| crystal | space group | system | method | remark | formation energy [eV per atom] | observed |
|---|---|---|---|---|---|---|
| Bi4Te2Se | R-3m, #166 | - | PBE+D3 | doubtful: it includes the strain energy of another functional's geometry | -0.21 | - |
| NbW6 | Fmmm, #69 | - | PET-MAD-S 1.6 (machine-learned potential) | - | -0.02 | - |
| LiAlPF | P63mc | - | PBEsol | - | -1.27 | - |
| SnCSi2O8 | Imm2, #44 | - | r2SCAN | - | -1.89 | - |
| ordered Mg0.5Zn0.5F2 | P-42_1m, #113 | - | PBE | - | -2.90 | - |
| TiSnSi2O8 | Immm, #71 | - | PBEsol | doubtful: it includes the strain energy of another functional's geometry | -2.47 | - |
| NdMo6S8 | R-3 | - | PET-OMat-S (machine-learned potential) | - | -0.94 | - |
| Ag2PtO2 | R-3m, #166 | - | PBEsol | doubtful: it includes the strain energy of another functional's geometry | -0.10 | - |
| OsIrSe4 | P2/m, #10 | - | optB88-vdW | doubtful: it includes the strain energy of another functional's geometry | -0.09 | - |
| HfGe2SiO8 | Pmmm | - | PBEsol | - | -2.37 | - |
| Pb2Hg3Te5 | I-4m2, #119 | - | PET-MAD-S 1.6 (machine-learned potential) | - | -0.23 | - |
| LuSbAs | C2, #5 | - | TPSS | doubtful: it includes the strain energy of another functional's geometry | -0.80 | - |
| GePb5C5Sn | Cm, #8 | - | PBE | doubtful: it includes the strain energy of another functional's geometry | 1.19 | - |
| Sc2CrAsP | Pnma | - | PBE | - | -0.90 | - |
| SnTa2CGe2 | I-4m2 | - | LDA | doubtful: it includes the strain energy of another functional's geometry | 0.31 | - |
| ordered Mg0.5Cd0.5Se | I-42d, #122 | - | r2SCAN+rVV10 | doubtful: it includes the strain energy of another functional's geometry | -1.08 | - |
| Hf3Co3GeSi2 | P-6, #174 | - | LDA | - | -0.84 | - |
| ordered Ge0.5Si0.5O2 | C222_1, #20 | - | LAK | doubtful: it includes the strain energy of another functional's geometry | -2.40 | - |
| CuAuClI | Pmm2, #25 | - | PBE+D3(BJ) | - | -0.11 | - |
| TaWMo2As4 | P-6m2, #187 | - | SevenNet-l3i5 (machine-learned potential) | - | 0.27 | - |
| Pb4HgSnTe6 | P-3m1, #164 | - | r2SCAN+rVV10 | - | -0.37 | - |
| ordered Mg0.5Zn0.5Cl2 | - | sheet | PET-OMat-S (machine-learned potential) | - | -1.66 | - |
| V2NbMoO8 | Cmmm | - | MS2 | doubtful: it includes the strain energy of another functional's geometry | -2.51 | - |
| ScInAlN3 | C2/m | - | LAK | doubtful: it includes the strain energy of another functional's geometry | -0.93 | - |
| PtSi | P4/nmm | - | PBEsol | - | -0.69 | PtSi (Pnma): formation enthalpy = -120 kJ/mol (298.15 K) |
| ordered Mg0.25Zn0.75Se | P3m1, #156 | - | PBEsol | doubtful: it includes the strain energy of another functional's geometry | -0.78 | - |
| ScZnTlC2 | P-4m2, #115 | - | SevenNet-0 (machine-learned potential) | - | 0.65 | - |
| Ni3TeO6 | R3, #146 | - | r2SCAN | not the ground state; doubtful: it includes the strain energy of another functional's geometry | -1.16 | formation enthalpy = -1265 kJ/mol (powder, 298 K, transpiration vapour pressure) |
| Fe2Pt3 | R-3m, #166 | in the ferromagnetic phase | rev-vdW-DF2 | doubtful | -0.04 | - |
| ordered Zr0.5Hf0.5Si | Pmmn, #59 | - | r2SCAN | doubtful: it includes the strain energy of another functional's geometry | -0.51 | - |
| Pd3Cd3Al2 | Pmm2, #25 | - | r2SCAN | doubtful: it includes the strain energy of another functional's geometry | -0.33 | - |
| HfMoP | P-62m, #189 | - | PBEsol | - | -1.06 | - |